DFT results

Compound & Symmetry & System & Method & Remark & Average volume per atom [Å3/atom] & lab value \\
\hline
BaSrZnB$_{2}$O$_{6}$ & Cm, #8 & - & r2SCAN & - & 12.1 & - \\
BaCO$_{3}$ & C2/m, #12 & - & HSE06 & - & 15.8 & BaCO3 (Pnma): volume = 15.19 Å³/atom (diffraction) \\
Ag2CdSnSSe3 & Cm & - & PBEsol & - & 26.3 & - \\
Zr2WTi3 & R-3m & - & rev-vdW-DF2 & - & 18.6 & - \\
Mg$_{6}$NiPtPd$_{4}$ & I4/mmm, #139 & - & r2SCAN & - & 15.3 & - \\
HgCN2 & P21/c & - & rVV10 & - & 15.7 & volume = 15.25 Å³/atom (diffraction) \\
FeAsS$_{4}$ & C2/m, #12 & - & r2SCAN+rVV10 & not the ground state & 18.5 & - \\
HgZn4Te5 & R3m & -1.5% uniaxial strain along [1-100] & r2SCAN & - & 29.7 & - \\
ZnHg$_{2}$Te$_{3}$ & I2$_{1}$2$_{1}$2$_{1}$, #24 & - & PBEsol & - & 28.7 & - \\
PdS2Cl2 & C2/m & - & r2SCAN+D3(BJ) & - & 20.7 & - \\
ZnTiO$_{3}$ & Cmc2$_{1}$, #36 & - & PBEsol & - & 10.5 & - \\
BaCu2TiTe3Se & P1 & - & r2SCAN & - & 30.4 & - \\